{"compound": "LaOs4As12", "space_group": "Im-3", "system": "at 6 GPa", "method": "PBEsol", "atomic volume [Å3/atom]": 17.7}
{"compound": "NaCa2Ga4", "space_group": "Immm", "system": "-2.25% biaxial strain in the (100) plane", "method": "vdW-DF-cx", "calculated band gap [eV]": 0.00}
{"compound": "TiW3S6Se2", "space_group": "R-3m", "method": "HSEsol", "calculated band gap [eV]": 0.00}
{"compound": "HfVO4", "space_group": "I-4m2", "system": "on the lattice of HfSnO4", "method": "r²SCAN", "magnetization M [μB per atom]": 0.17}
{"compound": "AlGa3Te3Se", "space_group": "Cm", "method": "MACE-MPA-0+D3(BJ) (machine-learned potential)", "compression modulus [GPa]": 34}
{"compound": "Hf3TiO2", "space_group": "C2/m", "system": "on the lattice of Hf3ZrO2", "method": "LDA", "density of states within about 0.4 eV of the Fermi energy [states/eV per atom]": 0.478}
{"compound": "CsSnPBr6", "space_group": "P312", "method": "PBEsol", "compression modulus [GPa]": 12}
{"compound": "Ti2Nb4Mo8AlAg", "space_group": "C2/m", "system": "-0.8% uniaxial strain along [100]", "method": "HSE06", "atomic volume [Å3/atom]": 16.0}
{"compound": "PbH4", "space_group": "I-43m", "method": "rev-vdW-DF2", "CBM effective mass [m_0]": 3.15}
{"compound": "α-cristobalite silicon(IV) oxide", "space_group": "P4_12_12", "method": "PBEsol", "polycrystalline shear modulus in the Voigt-Reuss-Hill approximation [GPa]": 39.53, "VRH-averaged elastic modulus E [GPa]": 59.59, "single-crystal elastic constant C11 [GPa]": 51.94, "single-crystal elastic constant C12 [GPa]": 3.45, "single-crystal elastic constant C13 [GPa]": -8.13, "experiment": "shear modulus = 39.1 GPa (α-cristobalite, 298 K, Voigt-Reuss-Hill average), Young's modulus = 65 GPa (low cristobalite, 296 K), C11 = 59.4 GPa (Brillouin scattering), C12 = 3.8 GPa (single crystal, Brillouin scattering), C13 = -4.4 GPa (Brillouin scattering)"}
{"compound": "InAl4Sb4As", "space_group": "I-4", "method": "HSE06", "calculated direct band gap [eV]": 1.863, "orientationally averaged effective hole mass (harmonic average) [m_0]": 0.194}
{"compound": "Al3N2P", "space_group": "Cmc2_1", "method": "HSE06", "theoretical density [g cm⁻³]": 2.994, "mean nearest-neighbor separation [Å]": 1.979, "length of lattice vector a [Å]": 10.12, "unit-cell parameter b [Å]": 5.753, "c [Å]": 5.332, "average first-shell bond length around the Al site [Å]": 1.914}
{"compound": "Zr2TiPt4Si4", "space_group": "Immm", "system": "+2.4% uniaxial strain along [010]", "method": "MACE-MPA-0 (machine-learned potential)", "atomic volume [Å3/atom]": 16.3}
{"compound": "Cd2SeTe", "system": "sheet", "method": "r²SCAN", "electron work function [eV]": 4.80}
{"compound": "Y3Pd2Hg4", "space_group": "C2/m", "method": "MS-B86bl", "density of states within about 0.2 eV of the Fermi energy [states/eV per atom]": 0.496}
{"compound": "CH6F6N3As", "space_group": "R-3m", "system": "at 4.5 GPa", "method": "r2SCAN+D3(BJ)", "remark": "doubtful: two programs disagree under rVV10", "calculated direct band gap [eV]": 3.866}
{"compound": "CoAg", "space_group": "P4/nmm", "method": "MACE-MPA-0 (machine-learned potential)", "lowest zone-centre optic mode frequency (negative when imaginary) [cm⁻¹]": 74.77}
{"compound": "PtAl", "space_group": "R-3m", "method": "RPA@r2SCAN", "ΔH_f [eV atom⁻¹]": -0.80, "experiment": "PtAl (P213): formation enthalpy = -47.95 kcal/mol (298 K)"}
{"compound": "BaPdS2", "space_group": "Cmcm", "method": "HSE06", "CBM effective mass [m_0]": 0.50}
{"compound": "CsKSnF6", "space_group": "P312", "method": "HSE06", "calculated direct band gap [eV]": 7.781}
{"compound": "Ni3Li3Ga2", "space_group": "Pmmm", "method": "PBEsol", "density of states within about 0.2 eV of the Fermi energy [states/eV per atom]": 0.403}
{"compound": "CuAu5In2", "space_group": "Pmm2", "system": "+2% biaxial strain in the (010) plane", "method": "PBEsol", "energy relative to the unstrained structure [meV per atom]": 3.597, "mean in-plane stress σ_∥ (positive = tensile) [GPa]": 1.593}
{"compound": "Ni2BrCl3", "space_group": "P-1", "system": "P-1 order with 50% unlike pairs", "method": "rVV10", "remark": "doubtful: it relaxed to a cell whose proportions differ from the given one's by over 8%", "compression modulus [GPa]": 26}
{"compound": "CoP2 (cobalt diphosphide)", "space_group": "Pa-3", "method": "SCAN", "density of states within about 0.4 eV of the Fermi energy [states/eV per atom]": 0.709}